DFT results

According to r2SCAN+U, β-silver orthomolybdate has a formation energy of -1.23 eV/atom. Experiment gives it a formation enthalpy of -200.4 kcal/mol. According to DFT (r2SCAN), BiB3O6 (Pna21) has a volume of 9.0 Å³/atom. In the lab, BiB3O6 (C2) shows a volume of 11.13 Å³/atom (diffraction). At the DFT (r2SCAN) level, a (0001)-oriented hexagonal CsTi$_{2}$SbO$_{6}$ surface (P6$_{3}$, no. 173) (remark: may be polar) shows a surface energy of 0.23 J/m2. According to DFT (r2SCAN), a (061)-oriented orthorhombic Pr$_{5}$W$_{10}$Si$_{10}$C$_{3}$ surface (Cmmm, no. 65) has a surface energy of 1.94 J/m2. At the a fit to the RPA's screening (on r2SCAN's bands) level, tetragonal CsGaTe$_{2}$ (I4/mcm, no. 140) shows an inverse range of the screening of 1.14 Å⁻¹. According to DD-r2SCANH with spin-orbit coupling, tetragonal InAl$_{4}$N$_{5}$ (I$\bar{4}$m2, no. 119) has a calculated band gap of 4.14 eV. Experimentally, Al0.8In0.2N (alloy, P63mc) has a band gap of 4.24 eV (film, along c, 300 K, spectroscopic ellipsometry). According to Boltzmann equation in PET-MAD, on a structure that the potential relaxed and DFT didn't, rhombohedral GaAlAs$_{2}$ (R3m, no. 160) (temperature: 300) has a share of the lattice thermal conductivity that is tunnelling between modes at 300 K by the Boltzmann equation in a learned potential of 0.18 %, a share of the heat-carrying phonons' scattering that is by four-phonon collisions at 300 K by the Boltzmann equation in a learned potential of 11.1 %, a free path beyond which half of the heat is carried at 300 K by the Boltzmann equation in a learned potential of 181.4 nm, a lattice thermal conductivity along a at 300 K by the Boltzmann equation in a learned potential of 42.65 W/(m K), a lattice thermal conductivity along b at 300 K by the Boltzmann equation in a learned potential of 42.65 W/(m K) and a lattice thermal conductivity along c at 300 K by the Boltzmann equation in a learned potential of 35.16 W/(m K). As measured, Al0.5Ga0.5As (alloy, F-43m) has a thermal conductivity of 11 W/(m K) (alloy). At the DFT (r2SCAN) level, BaLa2Hf(BO3)4 (P-1) shows a density of 5.25 g/cm³, an energy above competing phases of 56 meV/atom and a cohesive energy of 6.97 eV/atom. At the DFT (r2SCAN) level, CoNi2Ga2Ge (Cmmm) shows a magnetic moment of 0.00 μB/atom. According to DFT (r2SCAN), orthorhombic CoAl$_{6}$ (Cmcm, no. 63) has a density of 3.57 g/cm³, an energy above competing phases of 59 meV/atom, a cohesive energy of 3.92 eV/atom and a states at Fermi level of 0.42 per eV per atom. At the DFT (r2SCAN) level, rock-salt ScS (Fm-3m) shows a density of 3.62 g/cm³, a cohesive energy of 5.60 eV/atom and a states at Fermi level of 0.512 per eV per atom. As measured, it has a density of 3.66 g/cm³ (x-ray). According to r2SCAN+rVV10, a (116)-oriented tetragonal Hf$_{2}$Si$_{3}$ surface (I$\bar{4}$m2, no. 119) has a surface energy of 2.05 J/m2.